Calculated properties

## Cd4Mg2SSe4Te (C2/m)
DFT-PBEsol results
atomic volume: 22.1 Å^3/atom

## Cd3Hg3S2Se4 (P3m1)
MS-B86bl results
atomic volume: 28.6 Å^3/atom

## BrCs2Hg (Cmcm)
DFT-HSE06 results
atomic volume: 53.0 Å^3/atom

## Ga2MgN4Pb (I-42m)
WC results
atomic volume: 13.3 Å^3/atom

## RbK2ScCl6 (R-3), +1% uniaxial strain along [11-20]
DFT (LDA) results
atomic volume: 29.2 Å^3/atom

## CuBS2 (I-42d), +3% biaxial strain in the (110) plane
DFT-PBEsol results
atomic volume: 14.4 Å^3/atom

## F4InKTl2 (Pm)
PET-MAD-S 1.6 (machine-learned potential) results
atomic volume: 20.9 Å^3/atom

## CsHI2 (I4/mcm)
MACE-MPA-0 (machine-learned potential) results
atomic volume: 44.2 Å^3/atom

## RuSn (Pm-3m)
DFT-PBEsol results
atomic volume: 16.3 Å^3/atom

## GaBrI2 (C2/m), at 3 GPa
HSE06+D3 results
atomic volume: 33.8 Å^3/atom

## BeSeTe3Zn3 (Amm2)
DFT-PBEsol results
atomic volume: 25.0 Å^3/atom

## Ca2MgNP (P4/mmm)
DFT-HSE06 results
atomic volume: 18.6 Å^3/atom

## ordered Zn0.5Cd0.25Hg0.25S0.75Se0.25 (Pm), +2.4% biaxial strain in the (001) plane
DFT-PBEsol results
atomic volume: 23.3 Å^3/atom

## KLuO2 (R3m)
DFT-r2SCAN results
atomic volume: 15.4 Å^3/atom

## NbTi2 (I4/mmm)
DFT-HSE06 results
atomic volume: 17.3 Å^3/atom

## BaHfSb2 (R-3m)
DFT-HSE06 results
atomic volume: 32.1 Å^3/atom

## AsCuO4Pb (P-1)
DFT-r2SCAN results
atomic volume: 15.3 Å^3/atom

## CMo2Si (P6_3/mmc)
DFT-r2SCAN results
atomic volume: 12.8 Å^3/atom

## ordered Sr0.5Ca0.5F (R-3m)
vdW-DF3-opt2 results
atomic volume: 22.8 Å^3/atom

## AlAsHNa (P6_3mc), at 9 GPa
PET-MAD-S 1.6 (machine-learned potential) results
atomic volume: 15.5 Å^3/atom

## ordered HgS0.4Se0.2Te0.4 (I-4m2)
DFT-PBEsol results
atomic volume: 29.5 Å^3/atom

## AgC4GaN4 (P-43m)
DFT-PBEsol results
atomic volume: 22.9 Å^3/atom

## Sc3Se2S (Immm)
HSE12s results
atomic volume: 19.3 Å^3/atom

## ordered Cd0.2Zn0.8S0.6Se0.4 (R3m)
DFT-r2SCAN results
atomic volume: 22.0 Å^3/atom

## Cu2InO4 (I4_1/a)
DFT-HSE06 results
atomic volume: 10.3 Å^3/atom

## Cu3S4Ti (I-42m)
PET-MAD-S 1.6 (machine-learned potential) results
atomic volume: 18.2 Å^3/atom

## AgCa2In (P4/mmm)
DFT (LDA) results
atomic volume: 24.5 Å^3/atom

## wurtzite magnesium telluride, at 4 GPa
DFT-PBEsol results
atomic volume: 30.5 Å^3/atom
experiment: MgTe (P63mc) at ambient pressure: volume 32.42 Å³/atom (diffraction)

## AgBa2P (R-3m)
DFT-r2SCAN results
atomic volume: 38.6 Å^3/atom

## half-Heusler IrSbZr, -2.4% biaxial strain in the (001) plane
DFT (LDA) results
atomic volume: 19.7 Å^3/atom

## ScZnCoGa (F-43m)
SevenNet-0 (machine-learned potential) results
atomic volume: 14.6 Å^3/atom

## Mg2ZnTe3 (P-3m1)
PET-OMat-S (machine-learned potential) results
atomic volume: 25.9 Å^3/atom